Calculated properties

According to r2SCAN meta-GGA, Mn2Ir [P4/mmm] has a density of 12.04 g/cm3, an energy above the convex hull of competing phases of -8 meV atom⁻¹, an atomization energy per atom of 4.92 eV per atom and a DOS at the Fermi level of 0.49 per eV per atom.

According to r2SCAN meta-GGA, ReMnB4 [P-6m2, no. 187] has a bulk modulus B of 283 GPa.

At the HSE06 hybrid DFT level, CdZnS2 [Pmc21] shows an atomic volume of 23 Å^3/atom.

According to r2SCAN+rVV10, Pd3InAs3 [Pca21, no. 29] has a formation energy per atom of -0.4 eV per atom.

At the r2SCAN+U level, K2Cu3Ni2F15 [R-3m, no. 166] shows a rigidity modulus of 51 GPa and a modulus of elasticity of 131 GPa.

At the the learned potential PET-MAD, at its own relaxed structure and not DFT's level, CaBi2 [Cmcm, no. 63] shows an equilibrium volume predicted by a machine-learned interatomic potential of 31.34 Å^3/atom, a ML-potential energy of formation for structures optimised with the same potential of -0.626 eV per atom and a ΔE_MLIP vs. competing phases (all phases MLIP-relaxed) of -1 meV atom⁻¹. As measured, it has a volume of 30.82 Å³/atom (diffraction).

According to r2SCAN meta-GGA, Sr2AlS3 [P21, no. 4] has a calculated minimum direct band gap of 1.75 eV.

At the r2SCAN+rVV10 level, Mn2HTeBr [C2, no. 5] shows a bulk modulus B of 37 GPa.

At the r2SCAN+U level, LiCrO2 [Fd-3m, no. 227] shows a formation energy per atom of -2.4 eV per atom.

At the HSE06+D3 level, Ag3CuTeSe [I213, no. 199] (remark: with spin-orbit coupling) shows an energy above the convex hull of competing phases of 51 meV atom⁻¹.

At the r2SCAN+U level, SrTiO2 [P4/mmm, no. 123] shows an atomic volume of 14 Å^3/atom.

At the r2SCAN meta-GGA level, TaNbSi2N6 [C2/c, no. 15] shows an atomic volume of 11 Å^3/atom.